Computed values

As measured, Na2Se (CaF2 type, Fm-3m) at ambient pressure has a = 6.82 Å. As measured, Na2Se (Fm-3m) at ambient pressure has a density of 2.62 g/cm³ (298 K). According to GGA-PBEsol, antifluorite Na₂Se (at 2 GPa) has a unit cell dimension a of 6.613 angstrom, a crystal density of 2.870 g cm⁻³, a nearest-neighbor distance averaged over all atoms of 2.863 angstrom, a shortest bond length from Se to its first coordination sphere of 2.863 angstrom, a first-shell Se bond distance (max.) of 2.863 angstrom and a dilatation ΔV/V of -6.472 %.
In the lab, ZrNi2In (Fm-3m) shows a = 6.288 Å. According to GGA-PBEsol, full-Heusler ZrNi₂In has a unit cell dimension a of 6.231 angstrom, a crystal density of 8.878 g cm⁻³ and a nearest-neighbor distance averaged over all atoms of 2.698 angstrom.
At the GGA-PBEsol level, CdZnSe₂ (No. 115) (at 4 GPa) shows a unit cell dimension a of 4.039 angstrom, a lattice parameter c of 5.817 angstrom, a crystal density of 5.876 g cm⁻³, a nearest-neighbor distance averaged over all atoms of 2.450 angstrom, a shortest bond length from Zn to its first coordination sphere of 2.409 angstrom and a first-shell Zn bond distance (max.) of 2.409 angstrom.
As measured, CaZn2As2 (CaAl2Si2 type, P-3m1) at ambient pressure has a = 4.162, c = 7.01 Å (X-ray diffraction) and a density of 5.06 g/cm³ (X-ray density, X-ray diffraction). At the GGA-PBEsol level, CaZn₂As₂ (No. 164) (at 4 GPa) shows a unit cell dimension a of 4.059 angstrom, a lattice parameter c of 6.757 angstrom, a crystal density of 5.524 g cm⁻³, a nearest-neighbor distance averaged over all atoms of 2.556 angstrom, a shortest bond length from Ca to its first coordination sphere of 2.904 angstrom and a first-shell Ca bond distance (max.) of 2.904 angstrom.
Measurements on AgBiS2 (R-3m) find a = 4.07, c = 19.06 Å (β, matildite). Measurements on AgBiS2 (room-temperature phase, hexagonal, P-3m1) find a density of 6.94 g/cm³ (298 K, X-ray). At the GGA-PBEsol level, AgBiS2 (R-3m) shows a unit cell dimension a of 3.989 angstrom, a lattice parameter c of 18.48 angstrom, a crystal density of 7.454 g cm⁻³ and a nearest-neighbor distance averaged over all atoms of 2.744 angstrom.
At the GGA-PBEsol level, AlBN₂ (No. 156) (-0.75% [11̄00] uniaxial strain) shows a unit cell dimension a of 2.836 angstrom, a lattice parameter c of 4.668 angstrom, a crystal density of 3.344 g cm⁻³, a nearest-neighbor distance averaged over all atoms of 1.636 angstrom, a shortest bond length from N to its first coordination sphere of 1.518 angstrom and a first-shell N bond distance (max.) of 1.889 angstrom.
According to GGA-PBEsol, NiCu₃ (No. 123) has a unit cell dimension a of 2.501 angstrom, a lattice parameter c of 7.053 angstrom, a crystal density of 9.385 g cm⁻³ and a nearest-neighbor distance averaged over all atoms of 2.481 angstrom.
According to GGA-PBEsol, TiNbC₂ (No. 123) has a unit cell dimension a of 3.099 angstrom, a lattice parameter c of 4.373 angstrom, a crystal density of 6.517 g cm⁻³ and a nearest-neighbor distance averaged over all atoms of 2.187 angstrom.
As measured, unstrained InN (wurtzite, P63mc) has a = 3.545, c = 5.703 Å (298 K) and a density of 6.88 g/cm³ (300 K). At the GGA-PBEsol level, wurtzite InN (+0.5% [0001] uniaxial strain) shows a unit cell dimension a of 3.536 angstrom, a lattice parameter c of 5.749 angstrom, a crystal density of 6.873 g cm⁻³, a nearest-neighbor distance averaged over all atoms of 2.160 angstrom, a shortest bond length from In to its first coordination sphere of 2.160 angstrom and a first-shell In bond distance (max.) of 2.170 angstrom.
When KI (Fm-3m) is measured, a = 7.066 Å (fcc, 298 K) and the density is 3.13 g/cm³ (theoretical density). According to GGA-PBEsol, KI (Fm-3m) has a unit cell dimension a of 7.015 angstrom, a crystal density of 3.194 g cm⁻³, a nearest-neighbor distance averaged over all atoms of 3.508 angstrom and a mean K–neighbor distance (6 nearest neighbors) of 3.508 angstrom.
Experiment gives MgO (Fm-3m) at ambient pressure a = 4.21 Å (powder, X-ray diffraction). Experiment gives MgO (halite structure, Fm-3m) at ambient pressure a density of 3.581 g/cm³ (calculated from X-ray cell). According to GGA-PBEsol, periclase (MgO) (at 4.5 GPa) has a unit cell dimension a of 4.179 angstrom, a crystal density of 3.669 g cm⁻³, a nearest-neighbor distance averaged over all atoms of 2.089 angstrom, a shortest bond length from Mg to its first coordination sphere of 2.089 angstrom, a first-shell Mg bond distance (max.) of 2.089 angstrom and a dilatation ΔV/V of -2.666 %.
In the lab, BeS (cubic, F-43m) at ambient pressure shows a density of 2.36 g/cm³ (298 K). In the lab, BeS (sphalerite, F-43m) at ambient pressure shows a = 4.865 Å (298 K). According to GGA-PBEsol, zinc blende BeS (No. 216) (at 9 GPa) has a unit cell dimension a of 4.711 angstrom, a crystal density of 2.610 g cm⁻³, a nearest-neighbor distance averaged over all atoms of 2.040 angstrom, a shortest bond length from Be to its first coordination sphere of 2.040 angstrom, a first-shell Be bond distance (max.) of 2.040 angstrom and a dilatation ΔV/V of -7.633 %.
As measured, unstrained ZnS (wurtzite 2H, P63mc) has a density of 4.09 g/cm³ (X-ray density). As measured, unstrained ZnS (wurtzite, P63mc) has a = 3.82, c = 6.25 Å. According to GGA-PBEsol, wurtzite ZnS (-0.75% equibiaxial strain in (0001)) has a unit cell dimension a of 3.753 angstrom, a lattice parameter c of 6.235 angstrom, a crystal density of 4.256 g cm⁻³, a nearest-neighbor distance averaged over all atoms of 2.309 angstrom, a shortest bond length from Zn to its first coordination sphere of 2.309 angstrom and a first-shell Zn bond distance (max.) of 2.318 angstrom.
Experiment gives CdS (cubic, F-43m) at ambient pressure a = 5.832 Å (300 K). Experiment gives CdS (hawleyite, F-43m) at ambient pressure a density of 4.835 g/cm³ (X-ray density). At the GGA-PBEsol level, zinc-blende CdS (F-43m) (at 4 GPa) shows a unit cell dimension a of 5.724 angstrom, a crystal density of 5.118 g cm⁻³, a nearest-neighbor distance averaged over all atoms of 2.478 angstrom, a shortest bond length from Cd to its first coordination sphere of 2.478 angstrom, a first-shell Cd bond distance (max.) of 2.478 angstrom and a dilatation ΔV/V of -5.511 %.
Experiment gives TaIr3 (Pm-3m) a = 3.889 Å (diffraction) and a density of 20.6 g/cm³ (approximate). According to GGA-PBEsol, L12 TaIr₃ has a unit cell dimension a of 3.885 angstrom, a crystal density of 21.45 g cm⁻³, a nearest-neighbor distance averaged over all atoms of 2.747 angstrom and a mean Ta–neighbor distance (12 nearest neighbors) of 2.747 angstrom.
Experiment gives MgSe (Fm-3m) a = 5.45 Å (rock-salt, 298 K) and a density of 4.2 g/cm³ (rock salt). According to GGA-PBEsol, rock salt MgSe has a unit cell dimension a of 5.447 angstrom, a crystal density of 4.244 g cm⁻³, a nearest-neighbor distance averaged over all atoms of 2.724 angstrom and a mean Se–neighbor distance (6 nearest neighbors) of 2.724 angstrom.
Experiment gives Sc (P63/mmc) at ambient pressure a = 3.31, c = 5.27 Å (293 K). Experiment gives Sc (α, P63/mmc) at ambient pressure a density of 2.989 g/cm³ (273 K). According to GGA-PBEsol, hcp Sc (at 2 GPa) has a unit cell dimension a of 3.243 angstrom, a lattice parameter c of 5.022 angstrom, a crystal density of 3.264 g cm⁻³, a nearest-neighbor distance averaged over all atoms of 3.132 angstrom, a shortest bond length from Sc to its first coordination sphere of 3.132 angstrom and a first-shell Sc bond distance (max.) of 3.243 angstrom.
According to GGA-PBEsol, half-Heusler ScPdSb (at 3 GPa) has a unit cell dimension a of 6.241 angstrom, a crystal density of 7.462 g cm⁻³, a nearest-neighbor distance averaged over all atoms of 2.703 angstrom, a shortest bond length from Sc to its first coordination sphere of 2.703 angstrom, a first-shell Sc bond distance (max.) of 2.703 angstrom and a dilatation ΔV/V of -2.482 %.
In the lab, Al (Fm-3m) shows a = 4.05 Å (fcc, 298 K, X-ray diffraction) and a density of 2.7 g/cm³ (cast). At the GGA-PBEsol level, α-Al shows a unit cell dimension a of 4.015 angstrom, a crystal density of 2.768 g cm⁻³ and a nearest-neighbor distance averaged over all atoms of 2.839 angstrom.
In the lab, unstrained BeSO4 (tetragonal, I-4) shows a = 4.493, c = 6.894 Å. In the lab, unstrained BeSO4 (α, tetragonal, I-4) shows a density of 2.44 g/cm³. According to GGA-PBEsol, alpha-BeSO₄ (+1% equibiaxial strain in (001)) has a unit cell dimension a of 4.573 angstrom, a lattice parameter c of 6.893 angstrom, a crystal density of 2.421 g cm⁻³, a nearest-neighbor distance averaged over all atoms of 1.505 angstrom, a shortest bond length from Be to its first coordination sphere of 1.624 angstrom and a first-shell Be bond distance (max.) of 1.624 angstrom.
Experiment gives unstrained AlN (P63mc) a = 3.112, c = 4.982 Å (300 K). Experiment gives unstrained AlN (point group 6mm, P63mc) a density of 3.26 g/cm³. At the GGA-PBEsol level, wurtzite AlN (P63mc) (-2% biaxial strain in the (0001) plane) shows a unit cell dimension a of 3.058 angstrom, a lattice parameter c of 5.055 angstrom, a crystal density of 3.324 g cm⁻³, a nearest-neighbor distance averaged over all atoms of 1.874 angstrom, a shortest bond length from N to its first coordination sphere of 1.874 angstrom and a first-shell N bond distance (max.) of 1.900 angstrom.
At the r²SCAN level, InAl2NAs2 (I-4m2) (+2% biaxial strain in the (001) plane) shows a unit cell dimension a of 3.900 angstrom, a lattice parameter c of 15.29 angstrom, a crystal density of 4.750 g cm⁻³, a nearest-neighbor distance averaged over all atoms of 2.274 angstrom, a shortest bond length from In to its first coordination sphere of 2.569 angstrom and a first-shell In bond distance (max.) of 2.569 angstrom.
Experiment gives unstrained NbB2 (C32, P6/mmm) a = 3.1, c = 3.31 Å. Experiment gives unstrained NbB2 (hexagonal, P6/mmm) a density of 6.97 g/cm³. At the GGA-PBEsol level, hexagonal NbB₂ (-0.5% [0001] uniaxial strain) shows a unit cell dimension a of 3.099 angstrom, a lattice parameter c of 3.275 angstrom, a crystal density of 6.984 g cm⁻³, a nearest-neighbor distance averaged over all atoms of 2.001 angstrom, a shortest bond length from Nb to its first coordination sphere of 2.425 angstrom and a first-shell Nb bond distance (max.) of 2.425 angstrom.
According to GGA-PBEsol, In₃AlP₄ (No. 115) has a unit cell dimension a of 4.082 angstrom, a lattice parameter c of 11.54 angstrom, a crystal density of 4.277 g cm⁻³ and a nearest-neighbor distance averaged over all atoms of 2.482 angstrom.